Ba2TiSnO6 (Fm-3m) by PBE => isotropic Poisson ratio (VRH) 0.238, polycrystalline longitudinal sound velocity 6.505 km/s, transverse elastic wave velocity in the polycrystal 3.815 km/s, Debye temperature (elastic) 525.4 K
rock-salt OZn by PBE => isotropic Poisson ratio (VRH) 0.334, polycrystalline longitudinal sound velocity 6.121 km/s, transverse elastic wave velocity in the polycrystal 3.057 km/s, Debye temperature (elastic) 470.7 K; vs expt.: OZn (P63mc): longitudinal speed of sound 6350 m/s; OZn (wurtzite, P63mc): Poisson's ratio 0.35 (single crystal, average computed from measured stiffnesses), transverse speed of sound 2945 m/s, Debye temperature 400 K (300 K)
Cd₃S₄Zn (P-43m, #215) by LDA => isotropic Poisson ratio (VRH) 0.368, polycrystalline longitudinal sound velocity 4.561 km/s, transverse elastic wave velocity in the polycrystal 2.085 km/s, Debye temperature (elastic) 247.1 K
TeZn by PBEsol => isotropic Poisson ratio (VRH) 0.294, polycrystalline longitudinal sound velocity 3.803 km/s, transverse elastic wave velocity in the polycrystal 2.054 km/s, Debye temperature (elastic) 224.9 K; vs expt.: Poisson's ratio 0.3, longitudinal speed of sound 3.8 km/s (298 K), Debye temperature 225 K (from low-temperature elastic constants, on a single crystal)
Fe (Fm-3m, #225) by PBEsol (remark: doubtful) => isotropic Poisson ratio (VRH) 0.244, polycrystalline longitudinal sound velocity 7.811 km/s, transverse elastic wave velocity in the polycrystal 4.544 km/s, Debye temperature (elastic) 699.4 K; vs expt.: Fe (Im-3m): longitudinal speed of sound 5.9 km/s (isotropic material), transverse speed of sound 3.24 km/s (polycrystal, 295 K); Fe (phase not stated): Debye temperature 467 K (calorimetric, approximate high-temperature limit); Fe (α): Poisson's ratio 0.29 (298 K, isotropic solid)
Ag (Fm-3m) by PBE => isotropic Poisson ratio (VRH) 0.363, polycrystalline longitudinal sound velocity 3.574 km/s, transverse elastic wave velocity in the polycrystal 1.655 km/s, Debye temperature (elastic) 212.5 K; vs expt.: Poisson's ratio 0.37 (fcc, 298 K), longitudinal speed of sound 3650 m/s (298 K), transverse speed of sound 1610 m/s (298 K), Debye temperature 220 K (approximate, rounded value)
Si by PBE => isotropic Poisson ratio (VRH) 0.215, Vickers hardness predicted by an empirical model 9.463 GPa, polycrystalline longitudinal sound velocity 8.694 km/s, transverse elastic wave velocity in the polycrystal 5.241 km/s, Debye temperature (elastic) 631.0 K; vs expt.: Poisson's ratio 0.28 (cubic), Vickers hardness 11.7 GPa (175 g load), longitudinal speed of sound 8.95 km/s (298 K, isotropic average from elastic moduli), transverse speed of sound 5.84 km/s, Debye temperature 645 K (cubic, single crystal)
AgF₃Rb (Pm-3m, #221) by LDA => isotropic Poisson ratio (VRH) 0.377, polycrystalline longitudinal sound velocity 4.543 km/s, transverse elastic wave velocity in the polycrystal 2.019 km/s, Debye temperature (elastic) 272.5 K
full-Heusler NbFe2Al (Fm-3m) by PBE => isotropic Poisson ratio (VRH) 0.249, polycrystalline longitudinal sound velocity 7.186 km/s, transverse elastic wave velocity in the polycrystal 4.156 km/s, Debye temperature (elastic) 584.8 K
In₃Lu (Pm-3m, #221) by r2SCAN+D3(BJ) => isotropic Poisson ratio (VRH) 0.303, polycrystalline longitudinal sound velocity 3.351 km/s, transverse elastic wave velocity in the polycrystal 1.781 km/s, Debye temperature (elastic) 207.3 K; vs expt.: Debye temperature 151 K (single crystal, Grüneisen-Bloch fit to resistivity)
cubic PbZrO3 (Pm-3m) by r²SCAN => isotropic Poisson ratio (VRH) 0.286, polycrystalline longitudinal sound velocity 5.971 km/s, transverse elastic wave velocity in the polycrystal 3.268 km/s, Debye temperature (elastic) 446.7 K
NaCl-type BiY by r²SCAN => isotropic Poisson ratio (VRH) 0.245, polycrystalline longitudinal sound velocity 3.695 km/s, transverse elastic wave velocity in the polycrystal 2.148 km/s, Debye temperature (elastic) 224.5 K
AlSb (F-43m) by r²SCAN => isotropic Poisson ratio (VRH) 0.258, Vickers hardness predicted by an empirical model 4.884 GPa, polycrystalline longitudinal sound velocity 4.868 km/s, transverse elastic wave velocity in the polycrystal 2.782 km/s, Debye temperature (elastic) 297.7 K; vs expt.: Poisson's ratio 0.33 (zincblende), Knoop hardness 400 kgf/mm², longitudinal speed of sound 4.85 km/s (298 K), transverse speed of sound 2.84 km/s, Debye temperature 292 K
fcc Sc by PBE => isotropic Poisson ratio (VRH) 0.309, polycrystalline longitudinal sound velocity 5.180 km/s, transverse elastic wave velocity in the polycrystal 2.721 km/s, Debye temperature (elastic) 311.4 K; vs expt.: Sc (P63/mmc): longitudinal speed of sound 5.57 km/s, transverse speed of sound 3.07 km/s (polycrystal, transducer transit time), Debye temperature 345.3 K; Sc (hcp, α, P63/mmc): Poisson's ratio 0.279 (298 K)
AlInO₃ (Pm-3m, #221) by PBEsol => isotropic Poisson ratio (VRH) 0.302, polycrystalline longitudinal sound velocity 7.050 km/s, transverse elastic wave velocity in the polycrystal 3.757 km/s, Debye temperature (elastic) 581.0 K
Na3AsS4 (I-43m), on the lattice of Na3PS4 by PBEsol => isotropic Poisson ratio (VRH) 0.386, polycrystalline longitudinal sound velocity 3.799 km/s, transverse elastic wave velocity in the polycrystal 1.635 km/s, Debye temperature (elastic) 200.4 K